DFT results

With PET-OMat-S (machine-learned potential), we obtain for cubic CoIr (Pm-3m) (remark: not the ground state; without LO-TO splitting) a highest Γ-point phonon frequency of 206 1/cm.
With SevenNet-l3i5 (machine-learned potential), we obtain for TiIn7 (Fm-3m) (remark: without LO-TO splitting) a highest Γ-point phonon frequency of 104 1/cm.
Calculations on tetragonal CrHf4N4 (I4/m) with MACE-MPA-0 (machine-learned potential) (remark: without LO-TO splitting) yield a highest Γ-point phonon frequency of 518 1/cm.
With MACE-MPA-0+D3(BJ) (machine-learned potential), we obtain for tetragonal xenon difluoride (XeF2) (I4/mmm) (at p = 2 GPa) (remark: without LO-TO splitting) a highest Γ-point phonon frequency of 457 1/cm.
Calculations on tetragonal Ir2NpSi2 (P4/nmm) with PBEsol (remark: not the ground state; without LO-TO splitting) yield a highest Γ-point phonon frequency of 461 1/cm.
Calculations on tetragonal InFeHf2 (P4/mmm) with SG4 (remark: without LO-TO splitting) yield a highest Γ-point phonon frequency of 198 1/cm.
Calculations on cubic Pd2MnSb (Fm-3m) (in the unit cell of MnNi2Sb) with PBEsol (remark: without LO-TO splitting) yield a highest Γ-point phonon frequency of 254 1/cm.
Calculations on ZrPt5Cu2 (I4/mmm) with HSE06 (remark: without LO-TO splitting) yield a highest Γ-point phonon frequency of 214 1/cm.
With MACE-MPA-0 (machine-learned potential), we obtain for orthorhombic YBa4SbO8 (Cmmm) (remark: without LO-TO splitting) a highest Γ-point phonon frequency of 693 1/cm.
Calculations on La3In3Se2S4 (P1) with PBEsol (remark: without LO-TO splitting) yield a highest Γ-point phonon frequency of 242 1/cm.
With r²SCAN+D3(BJ), we obtain for C8H12N4 (P-1) (at 1 GPa) (remark: without LO-TO splitting) a highest Γ-point phonon frequency of 3175 1/cm.
With SevenNet-l3i5 (machine-learned potential), we obtain for Sc2FeAl4Si2 (I4/mmm) (remark: without LO-TO splitting) a highest Γ-point phonon frequency of 394 1/cm.
With HSE06, we obtain for tetragonal PbAl4Pt (P4/mmm) (remark: without LO-TO splitting) a highest Γ-point phonon frequency of 361 1/cm.
With PET-OMat-S (machine-learned potential), we obtain for tetragonal AlHgY2 (P4/mmm) (remark: without LO-TO splitting) a highest Γ-point phonon frequency of 227 1/cm.
With MACE-MPA-0 (machine-learned potential), we obtain for trigonal AlRuKH6 (P312) (remark: without LO-TO splitting) a highest Γ-point phonon frequency of 1836 1/cm.
Calculations on CdHg2ZnTe4 (I-4) with SevenNet-l3i5 (machine-learned potential) (remark: without LO-TO splitting) yield a highest Γ-point phonon frequency of 162 1/cm.
With PBEsol, we obtain for rhombohedral PbAl2MgO6 (R3) (remark: without LO-TO splitting) a highest Γ-point phonon frequency of 679 1/cm.
With LDA, we obtain for K2InBiI6 (R3) (remark: without LO-TO splitting) a highest Γ-point phonon frequency of 111 1/cm.
Calculations on orthorhombic YIn2ScN4 (Pmm2) with SOGGA (remark: without LO-TO splitting) yield a highest Γ-point phonon frequency of 603 1/cm.
With PET-MAD-S 1.6 (machine-learned potential), we obtain for tetragonal In3LiAs2S2 (P-4m2) (remark: without LO-TO splitting) a highest Γ-point phonon frequency of 360 1/cm.
With rigid-ion Morse (force field), we obtain for layered lithium chromium oxide (R-3m) (uniaxial strain ε = +1.6% along [0001]) (remark: not the ground state; without LO-TO splitting) a highest Γ-point phonon frequency of 771 1/cm. In experiments on unstrained LiCrO2 (R-3m), the highest zone-centre phonon is 589 cm⁻¹ (powder, Raman scattering at ambient conditions).
With PET-OMat-S (machine-learned potential), we obtain for hexagonal Cd12YGd3 (P-6m2) (remark: without LO-TO splitting) a highest Γ-point phonon frequency of 146 1/cm.
With PBEsol, we obtain for Nb3MoRu2 (P4/mmm) (remark: without LO-TO splitting) a highest Γ-point phonon frequency of 249 1/cm.
Calculations on monoclinic Ni7Pt3Fe2 (C2/m) with PBEsol (remark: without LO-TO splitting) yield a highest Γ-point phonon frequency of 270 1/cm.